DFT results

Q: What does r2SCAN give for a neutral missing Hf atom in MgCu2-type HfMo2 (24-atom cell)?
A: The electronic density of states near the Fermi level (within about 0.4 eV) is 0.758 states/eV per atom.

Task: estimate the PBEsol result for a (001)-oriented trirutile magnesium tantalate surface (4.6 Å film).
Answer: EA 5.82 eV

Task: estimate the PBEsol result for a (010)-oriented Ga3AlP2As2 surface [Cm, #8] (7.9 Å film).
Answer: E_surf 0.79 J/m²

Q: What does PET-OMat-S (machine-learned potential) give for Ni2Al3In3 [P2/m] (remark: doubtful: the cell and its end members may not have kept one structure)?
A: The mixing enthalpy with respect to R-3m NiAl3 and R-3m NiIn3 is 128.8 meV per atom.

Task: estimate the SevenNet-l3i5+D3(BJ) (machine-learned potential) result for Mg3PbO4 [I4mm, #107] (remark: doubtful: the cell is unstable against strain in DFT).
Answer: elastic stiffness constant C11 227.2 GPa, elastic stiffness constant C12 11.81 GPa, elastic stiffness constant C13 3.64 GPa, elastic stiffness constant C33 13.74 GPa and elastic stiffness constant C44 -0.90 GPa

Q: What does PBEsol give for a neutral missing Si atom (next to 1 Ge and 3 Si) in Ge2Si3 [Cm, #8] (30-atom cell)?
A: The average displacement of first-nearest-neighbor atoms away from the defect site is -0.538 Å and the greatest distance moved by any host atom is 2.135 Å.

Task: estimate the SCAN result for Ge2SSe [Pmc21].
Answer: calculated bandgap energy 1.04 eV
In the lab, Ge2SSe (alloy, Pnma) shows a band gap of 1.28 eV (optical absorption).

Q: What does PBE give for a S-on-N substitution in Zr2CN [Pmmm, #47] (under +3% of biaxial strain in the (100) plane ({110} on the underlying cubic axes), 1 in 8)?
A: The electronic density of states near the Fermi level (within about 0.4 eV) is 0.269 states/eV per atom.

Q: What does LDA give for the (110) surface of SC16 GaAs [Pa-3] (4.9 Å film) (remark: doubtful: the cells may differ in a second way, such as a distortion that only some of them made, so their differences needn't come from the stated change)?
A: The EA is 4.54 eV.
Experimentally, GaAs (F-43m) has an electron affinity of 4.05 eV (single crystal, (110) face, cleaved surface).

Q: What does PET-MAD-S 1.6 (machine-learned potential) give for NbW3 [Fm-3m]?
A: The mean atomic volume is 16.4 Å³/atom.

Q: What does PBEsol give for a neutral missing N atom (next to 3 Ga and 1 In) in InGaN2 [P3m1, #156] (36-atom cell)?
A: The average displacement of first-nearest-neighbor atoms away from the defect site is 0.031 Å and the greatest distance moved by any host atom is 0.347 Å.

Q: What does HSE06@PBE give for the (010) surface of AlGa3N4 [Cm] (4.8 Å film)?
A: The calculated min. direct gap is 2.541 eV.
When AlGa3N4 (alloy, P63mc) is measured, the band gap is 3.95 eV (film, 106 nm, 300 K, spectroscopic ellipsometry).

Task: estimate the PBEsol result for Hf2CH [R-3m, #166].
Answer: electronic density of states near the Fermi level (within about 0.4 eV) 0.451 states/eV per atom

Task: estimate the PBEsol result for an In-on-Sn substitution in SnSi3C2Ge2 [P3m1, #156] (1 in 4).
Answer: energy of substitution -0.15 eV

Q: What does vdW-DF2 give for 3R-molybdenum disulfide?
A: The mean atomic volume is 20.2 Å³/atom.
In experiments on MoS2 (R3m), the volume is 17.73 Å³/atom (diffraction).

Q: What does PBE give for a (110)-oriented CoNiSi2 surface [P4/mmm, #123] (9.8 Å film)?
A: The WF is 4.74 eV.

Q: What does LDA (VWN) give for a (100)-oriented Pb2SSe surface [P4/nmm, #129] (8.6 Å film)?
A: The calculated bandgap energy is 1.07 eV.
Experimentally, bulk PbS0.5Se0.5 (alloy, Fm-3m) has a band gap of 0.33 eV (300 K).

Task: estimate the PBEsol result for MgZnGa4O8 [F-43m, #216].
Answer: mixing enthalpy with respect to Fd-3m MgGa2O4 and Fd-3m ZnGa2O4 -1.413 meV per atom

Q: What does SevenNet-l3i5 (machine-learned potential) give for a (11-20)-oriented MgSnSTe surface [R3m, #160] (6.1 Å film)?
A: The E_surf is 0.23 J/m².

Task: estimate the LDA result for a (0001)-oriented hcp nickel surface (4.1 Å film).
Answer: electronic density of states near the Fermi level (within about 0.2 eV) 1.901 states/eV per atom, spin polarization near E_F -80.31 % and maximum local spin moment 0.647 μ_B

Q: What does HSE06 give for Al substituting for Sn in CdZnSnGeO6 [R3] (1 in 4)?
A: The calculated largest eigenvalue gap in the neighborhood of the Fermi level is 2.959 eV, the calculated E_gap (HOMO-LUMO) is 0.000 eV, the total spin magnetic moment of the cell is 1 μ_B and the maximum local spin moment is 0.111 μ_B.

Q: What does r²SCAN+rVV10 give for Hf2TaNbWC5 [Cm, #8] (remark: doubtful: it includes the strain energy of another functional's geometry)?
A: The mixing enthalpy with respect to C2/m Hf2TaNb2C5 and C2/m Hf2TaW2C5 is 0.409 meV per atom.

Task: estimate the PBEsol result for Sc2GeHfO7 [Cm, #8].
Answer: mean atomic volume 13.4 Å³/atom

Q: What does LDA give for Sn2GeSeTe2 [P3m1, #156]?
A: The calculated largest eigenvalue gap in the neighborhood of the Fermi level is 0.310 eV and the calculated E_gap (HOMO-LUMO) is 0.310 eV.